At the DFT-PBEsol level, Y4N3F3 [C2] shows a formation energy per atom of -2.5 eV atom⁻¹.
According to GFN1-xTB (tight binding), Mo6PbSe4S4 [P-1] has a calculated bandgap energy of 0.0 eV.
According to DFT-PBE, alpha-PbO2-type SnO<sub>2</sub> [Pbcn] has a conduction-band effective mass of 0.18 m_e. Measurements on SnO2 (P42/mnm) find an electron mass of 0.3 m_e (density-of-states).
According to DFT-PBE, trigonal GaIn<sub>2</sub>P<sub>3</sub> [P3m1] (+2% biaxial strain in the (0001) plane) has a strain energy per atom of 7.589 meV/atom and an avg. in-plane stress (+ = tension) of 2.530 GPa.
At the SevenNet-0 (machine-learned potential) level, dhcp Al [P63/mmc] shows a volume of 16 A^3/atom. As measured, Al (Fm-3m) has a volume of 16.60 Å³/atom (diffraction).
At the PET-MAD-S 1.6 (machine-learned potential) level, hexagonal NaS [P6<sub>3</sub>/mmc] shows a volume of 27 A^3/atom. In the lab, NaS (R-3m) shows a volume of 26.23 Å³/atom (diffraction).
At the DFT-PBEsol level, monoclinic Pd<sub>3</sub>Co<sub>5</sub> [Pm] (+0.5% biaxial strain in the (100) plane) shows a N(E) within ~0.2 eV of E<sub>F</sub> of 0.891 states/eV per atom, a spin polarization near the Fermi level of -63.47 %, a maximum spin magnetic moment on a single atom of 1.826 μ_B, a strain energy per atom of 0.729 meV/atom and an avg. in-plane stress (+ = tension) of 1.860 GPa.
According to PET-OMat-S (machine-learned potential), monoclinic HfW<sub>2</sub>S<sub>4</sub>Se<sub>2</sub> [Cm] (remark: doubtful: it includes the strain energy of another functional's geometry) has a formation energy per atom of -0.8 eV atom⁻¹.
According to DFT-PBE, trigonal NbTiHfN<sub>3</sub> [P3m1] (-1.6% biaxial strain in the (0001) plane) has a volume of 11 A^3/atom.
According to GFN1-xTB (tight binding), monoclinic ordered MoS<sub>1.75</sub>Se<sub>0.25</sub> [Cm] (remark: doubtful: it relaxed to a cell whose proportions differ from the given one's by over 8%) has a conduction-band effective mass of 0.82 m_e.
At the HSE06@PBE level, trigonal InYN<sub>2</sub> [P-3m1] (at 6 GPa) shows a calculated smallest direct gap of 2.095 eV.
According to DFT-PBE, Sb2CS [R3m] (remark: without LO-TO splitting) has a highest phonon wavenumber at q = 0 (without LO–TO splitting) of 472 1/cm.
According to DFT (r2SCAN), tetragonal Nb<sub>2</sub>TaB<sub>2</sub> [P4/mbm] (+3% biaxial strain in the (001) plane) has a lattice parameter a of 6.380 Å, a c-axis length of 3.248 Å, a calculated density of 9.754 g/cc, a nearest-neighbor distance averaged over all atoms of 2.278 Å, a shortest Ta–X distance (X in the first shell) of 2.602 Å and a distance from Ta to its farthest first-shell neighbor of 2.856 Å.
According to DFT-PBEsol, rhombohedral CoPdSi<sub>4</sub> [R-3m] has a calculated density of 5.491 g/cc, a nearest-neighbor distance averaged over all atoms of 2.317 Å, a lattice parameter a of 3.859 Å, a c-axis length of 19.54 Å and a Pd-site bond length averaged over the 8 nearest neighbours of 2.465 Å.
According to DFT-PBE, orthorhombic FeAuOS [Cmme] (on the lattice of AuFeOSe) has a magnetic moment per atom of 0.0 μB per atom.
At the DFT-PBEsol level, orthorhombic NiSi [Pmmn] shows a lattice parameter a of 2.964 Å, a lattice parameter b of 3.263 Å, a c-axis length of 4.677 Å, a calculated density of 6.371 g/cc and a nearest-neighbor distance averaged over all atoms of 2.334 Å. In the lab, it shows a = 3.021 Å (synchrotron powder XRD, on the paper's own axes). In the lab, NiSi (orthorhombic, Pnma) shows a density of 5.97 g/cm³ (calculated from X-ray lattice constants).